Compound  Symmetry  System  experimental value  Theory  Remark  Result
metacinnabar (HgS)  -  -  HgS (F-43m): optical gap 0.54 eV (film, absorption edge from transmission and reflection)  WC  -  computed bandgap energy 0.0 eV
Cd$_2$HgSe$_2$Te  Cm  -  -  EV93  -  computed bandgap energy 0.5 eV
Ca$_2$MgAsSb  Cmc2$_1$  4 GPa  -  r²SCAN  -  lattice parameter along the a axis 4.350 angstrom; b-axis lattice constant 16.06 angstrom; c 7.377 angstrom; density ρ 3.882 g/cm^3; average distance from each atom to its closest neighbor 2.761 angstrom; minimum first-shell distance around Sb 2.831 angstrom
Li$_2$AgAuTiS$_4$  I222  -  -  PET-OMAD-S+D3(BJ) (machine-learned potential)  -  V/N 18 A^3/atom
RbKPtH$_2$  R3m  -  -  r2SCAN+rVV10  -  formation energy per atom -0.3 eV atom⁻¹
Li$_4$HgN$_2$  R-3m  -  -  SevenNet-0 (machine-learned potential)  -  elastic modulus C$_{44}$ 36.39 GPa; Hill-averaged Poisson ratio 0.270; longitudinal acoustic velocity (polycrystalline average) 4.707 km/s; transverse wave speed c$_T$ in a polycrystalline solid 2.644 km/s; Debye temperature from elastic constants 385.2 K
GeNb$_2$GaSb$_2$  P-4m2  -  -  PBEsol  without LO-TO splitting  highest optical phonon frequency at Γ 245 cm^-1
CdAlSbSe  R3m  -  -  PBEsol  without LO-TO splitting  highest optical phonon frequency at Γ 337 cm^-1
BaGa$_2$As$_2$O$_7$  R32  -  -  HSE06  -  formation energy per atom -1.9 eV atom⁻¹
AuPt$_2$  C2/m  -  -  PBEsol  -  DOS within ~0.4 eV of E$_F$ 1.234 states/eV per atom; Γ-point frequency of the computational cell's topmost phonon branch 171.7 cm^-1
NiPt$_3$Al$_8$  Pm-3m  -  -  HISS  -  computed bandgap energy 0.0 eV
ordered KCuSe$_{0.25}$S$_{0.75}$  Imm2  under biaxial strain of -2.4% in the (010) plane  -  r2SCAN+D3(BJ)-ATM  -  computed smallest direct gap 0.671 eV
CsCuTe  P2$_1$/m  -  -  r²SCAN  -  V/N 42 A^3/atom
RuCoPbO$_6$  P312  -  -  PBEsol  -  elastic modulus C$_{13}$ 49.08 GPa; elastic modulus C$_{33}$ 77.64 GPa; elastic modulus C$_{44}$ 48.99 GPa; largest single-site spin moment (m$_{max}$) 0.543 μB; Hill-averaged Poisson ratio 0.260; longitudinal acoustic velocity (polycrystalline average) 4.730 km/s
CoPtCu10  C2/m  at 1.5 GPa  -  r²SCAN  -  largest Pt–ligand distance in the first coordination shell 2.587 angstrom; volume change -0.854 %
Ti$_3$TaIr$_2$  Cmmm  -  -  r2SCAN+rVV10+SOC  -  formation energy per atom -0.7 eV atom⁻¹